DFT results

DFT (PBEsol) predicts that NiFe2Co (P-6m2) has a density of states within about 0.4 eV of the Fermi energy of 1.271 states/eV per atom, a spin polarization near the Fermi level of -39.12 % and a largest atomic spin magnetic moment of 2.374 Bohr magnetons.
DFT (PBE) gives Zn6TeSO4 (Cm) a directionally averaged hole effective mass (harmonic mean) of 2.117 m_e and an E_mix (ref. Zn3SO2 and Zn3TeO2, both Cmc21) of 10.94 meV per atom.
DFT (PBEsol) gives TaWMo2(110) (Fm-3m) (9.1-Å-thick slab) (remark: doubtful: it includes the strain energy of another functional's geometry) a surface energy of 3.19 J/m^2.
r²SCAN+rVV10 predicts that double perovskite barium magnesium tungstate (Fm-3m) has a theoretical widest band gap in the vicinity of the Fermi level of 3.199 eV and a theoretical energy of the lowest unoccupied state relative to the highest occupied state of 3.199 eV.
DFT (PBEsol) predicts that CoPdSi2(001) (P21) (9.2-Å-thick slab) has a surface energy of 1.52 J/m^2.
DFT-LDA predicts that Ga5PAs4 (Cm) has a theoretical widest band gap in the vicinity of the Fermi level of 0.540 eV and a theoretical energy of the lowest unoccupied state relative to the highest occupied state of 0.540 eV. Experiment gives Ga5PAs4 (alloy, F-43m) a band gap of 1.62 eV (300 K).
DFT (PBE) gives PtSeTe(11-20) (P3m1) (7.8-Å-thick slab) a work function Φ of 4.94 eV.
DFT (PBE) gives A15 trichromium silicide a density of states within about 0.4 eV of the Fermi energy of 0.710 states/eV per atom.
PW91 gives Re2Cr(0001) (P-3m1) (19.7-Å-thick slab) (remark: doubtful) a density of states within about 0.2 eV of the Fermi energy of 1.084 states/eV per atom.
DFT (PBE) predicts that MnP-type nickel monogermanide has a density of states within about 0.4 eV of the Fermi energy of 0.342 states/eV per atom.
vdW-DF gives substitutional Al on the Pt site (AlPt) in FePtPdNi (Pmmm) (Al doping level: 12.5%) a density of states within about 0.4 eV of the Fermi energy of 0.911 states/eV per atom, a spin polarization near the Fermi level of -57.89 %, a net spin magnetisation per cell of 34.39 Bohr magnetons and a largest atomic spin magnetic moment of 3.127 Bohr magnetons.
DFT (PBEsol) predicts that the (11-20) surface of CuPt-ordered Ga2PAs (R3m) (5.8 Å film) (remark: doubtful: it includes the strain energy of another functional's geometry) has a surface energy of 0.80 J/m^2.